1. Ti2CdMgO6 (R3): HSE06 theoretical band gap 4.90 eV
2. spinel CdLa2Se4: r²SCAN+rVV10 theoretical band gap 1.08 eV
3. Ga2Cd3Te6 (C2): HSE06 theoretical band gap 1.54 eV
4. RbC4O4N3H2 (P-1): HSE06 theoretical band gap 2.87 eV
5. 1T-PtSe2 (P-3m1): optB88-vdW theoretical band gap 0.00 eV [observed: PtSe2 (1T, P-3m1): band gap 0.62 eV (film, bilayer, scanning tunneling spectroscopy)]
6. HgNd2O4 (C2/m): HSE06 (remark: 4f levels left out) theoretical band gap 3.76 eV
7. pyrite-type PtSb2 (Pa-3): r²SCANh theoretical band gap 0.27 eV [observed: band gap 0.11 eV (pyrite, little temperature dependence up to room temperature)]
8. Al2TeSe2 (Cc): G0W0 with spin-orbit coupling theoretical band gap 2.40 eV
9. CuVO7Se2 (P2_1/c): r²SCAN+U+rVV10 theoretical band gap 1.14 eV
10. YK3F6 (P2_1/c): HSE06 theoretical band gap 8.74 eV
11. TbMgSb (I4/mmm): r²SCAN+rVV10 (remark: 4f levels left out) theoretical band gap 0.00 eV
12. orthorhombic Zr3N4: r2SCAN theoretical band gap 1.42 eV [observed: band gap 1.8 eV (optical absorption)]
13. Al8Mg16Ag7LiTe32 (I-42m): HSEsol theoretical band gap 2.68 eV
14. GaAlN2 (P3m1): r2SCAN theoretical band gap 3.39 eV
15. Rh2Ho5O12 (C2/m): HSE06 (remark: 4f levels left out) theoretical band gap 0.77 eV
16. CsU3O9 (P6/mmm): r2SCAN theoretical band gap 0.00 eV